Sulfur at the oxygen position (SO) (site 3 of 4) in SnMgGe$_{2}$O$_{7}$ in C2, no. 5 (S doping level: 4.76%) was studied in HSE06 hybrid DFT, where its computed largest gap near E$_{F}$ equals 3.375 eV and its computed energy gap between occupied and unoccupied states equals 3.375 eV.
Ba2MgAs2 in Cmc21 was studied in DD-RSH-CAM, where its computed largest gap near E$_{F}$ equals 1.532 eV and its computed energy gap between occupied and unoccupied states equals 1.532 eV.
As measured, MgMoO4 (C2/m) has an optical gap of 4.97 eV (the energy at which the edge's Urbach tails converge, from 100 to 500 K, by optical absorption, on a single crystal). Au substituting for Mg (site 2 of 2) in β-MgMoO4 in C2/m (1 in 4) was studied in DFT-LDA (remark: doubtful), where its computed largest gap near E$_{F}$ equals 1.832 eV.
AgNCO in P2$_{1}$/m, no. 11 was studied in MS0, where its computed largest gap near E$_{F}$ equals 3.219 eV and its computed energy gap between occupied and unoccupied states equals 3.219 eV.
Within HSE06 hybrid DFT, a neutral zinc vacancy defect (VZn) (site 1 of 4) in ZnCdSeTe in P1, no. 1 (cell size N$_{atoms}$ = 32) is found to have a computed largest gap near E$_{F}$ of 1.330 eV and a computed energy gap between occupied and unoccupied states of 0.000 eV.
Pb substituting for Cu (site 1 of 3) in AgCu3In4Te8 in P1 (1 in 6) was studied in r2SCAN meta-GGA, where its computed largest gap near E$_{F}$ equals 0.494 eV and its computed energy gap between occupied and unoccupied states equals 0.000 eV.
Within DFT-LDA, MoW$_{2}$Se$_{2}$Te$_{4}$ in P$\bar{6}$m2, no. 187 is found to have a computed largest gap near E$_{F}$ of 0.230 eV and a computed energy gap between occupied and unoccupied states of 0.230 eV.
Within HSE06 hybrid DFT, Se substituting for Te (next to 2 Au) in K2ThAu2Te4 in C2/m (1 in 16) is found to have a computed largest gap near E$_{F}$ of 1.431 eV and a computed energy gap between occupied and unoccupied states of 1.431 eV.
Within DSH, ZnCdMg$_{6}$O$_{8}$ in C2/m, no. 12 is found to have a computed largest gap near E$_{F}$ of 5.986 eV and a computed energy gap between occupied and unoccupied states of 5.986 eV.
Hafnium at the potassium position (HfK) in orthorhombic potassium metaniobate (Hf doping level: 25%) was studied in r2SCAN+rVV10 (remark: doubtful: the moment doesn't fit the electron count, so bands are partly filled on this k-mesh), where its computed largest gap near E$_{F}$ equals 2.798 eV and its computed energy gap between occupied and unoccupied states equals 0.000 eV.
MnBa$_{2}$S$_{3}$ in Pnma, no. 62 was studied in r2SCAN+rVV10 (remark: not the ground state), where its computed largest gap near E$_{F}$ equals 1.735 eV and its computed energy gap between occupied and unoccupied states equals 1.735 eV.
Within DD-r2SCANH, copper at the manganese position (CuMn) in MnNa$_{2}$GeO$_{4}$ in Pc, no. 7 (1 out of 4) (remark: doubtful) is found to have a computed largest gap near E$_{F}$ of 4.559 eV.
Bismuth at the titanium position (BiTi) in Mg$_{2}$TiO$_{4}$ (dimagnesium titanate) in Pbam, no. 55 (1 out of 4) was studied in r2SCAN0 (remark: doubtful), where its computed largest gap near E$_{F}$ equals 2.026 eV, its cell spin magnetic moment equals 0.333 μ_B and its maximum spin magnetic moment on a single atom equals 0.067 μ_B.
A neutral aluminum interstitial (Al$_{i}$) in AlGd$_{3}$MgS$_{7}$ in P6$_{3}$, no. 173 (cell size N$_{atoms}$ = 24) was studied in HISS, where its computed largest gap near E$_{F}$ equals 2.208 eV, its computed energy gap between occupied and unoccupied states equals 0.327 eV, its cell spin magnetic moment equals 43 μ_B and its maximum spin magnetic moment on a single atom equals 7.248 μ_B.
Within r2SCAN meta-GGA, Cl substituting for Se (6-fold site) in BaCu4Se3 in Cmcm (1 in 12) is found to have a computed largest gap near E$_{F}$ of 0.707 eV and a computed energy gap between occupied and unoccupied states of 0.000 eV.
Within DFT-LDA, tellurium at the selenium position (TeSe) in Bi$_{2}$Ag$_{2}$O$_{2}$SSe in P4mm, no. 99 (1 out of 4) is found to have a computed largest gap near E$_{F}$ of 0.247 eV and a computed energy gap between occupied and unoccupied states of 0.247 eV.
Oxygen at the sulfur position (OS) in Al$_{2}$BaS$_{2}$Se$_{2}$ in Cccm, no. 66 (1 out of 8) was studied in r2SCAN+D4, where its computed largest gap near E$_{F}$ equals 3.771 eV and its computed energy gap between occupied and unoccupied states equals 3.771 eV.
Within r2SCAN meta-GGA, a neutral Ag vacancy in AgTaCl6 in R-3 (32-atom cell) is found to have a computed largest gap near E$_{F}$ of 2.316 eV and a computed energy gap between occupied and unoccupied states of 0.000 eV.
Within HSE06 hybrid DFT, La substituting for Ta in wolframite InTaO4 in P2/c (1 in 4) (remark: doubtful: this method may have relaxed the cell to another structure than the given one) is found to have a computed largest gap near E$_{F}$ of 2.680 eV, a computed energy gap between occupied and unoccupied states of 1.978 eV and a maximum spin magnetic moment on a single atom of 0.538 μ_B.
A neutral sulfur vacancy defect (VS) (3-fold site) in AuScBaS$_{3}$ in Cmcm, no. 63 (cell size N$_{atoms}$ = 36) was studied in PBE0, where its computed largest gap near E$_{F}$ equals 2.910 eV and its computed energy gap between occupied and unoccupied states equals 2.910 eV.
Within HSE06 hybrid DFT, a neutral arsenic vacancy defect (VAs) in Au$_{3}$Na$_{2}$KAs$_{2}$ in R$\bar{3}$m, no. 166 (cell size N$_{atoms}$ = 32) (remark: doubtful: the moment doesn't fit the electron count, so bands are partly filled on this k-mesh) is found to have a computed largest gap near E$_{F}$ of 0.671 eV, a computed energy gap between occupied and unoccupied states of 0.000 eV, a cell spin magnetic moment of 0.750 μ_B and a maximum spin magnetic moment on a single atom of 0.020 μ_B.
Within HSE06 hybrid DFT, V substituting for Ti in tetragonal PbTiO3 in P4mm (8.33% V) is found to have a computed largest gap near E$_{F}$ of 3.229 eV, a computed energy gap between occupied and unoccupied states of 3.229 eV and a cell spin magnetic moment of 1 μ_B.
In the lab, undoped CdCa2As2 (Cmc21) shows a band gap of 1.0 eV (UV/vis absorption). A neutral calcium vacancy defect (VCa) (5-fold site) in CdCa$_{2}$As$_{2}$ in Cmc2$_{1}$, no. 36 (cell size N$_{atoms}$ = 30) was studied in DFT (PBEsol), where its computed largest gap near E$_{F}$ equals 0.918 eV and its computed energy gap between occupied and unoccupied states equals 0.000 eV.
In experiments on KMnF3 (Pnma), the ordered moment is 4.8 μB (for Mn, 10 K, neutron powder diffraction). Within B3PW91, KMnF3 in Pnma (remark: not the ground state) is found to have a computed largest gap near E$_{F}$ of 4.100 eV, a computed energy gap between occupied and unoccupied states of 4.100 eV and a maximum spin magnetic moment on a single atom of 4.641 μ_B.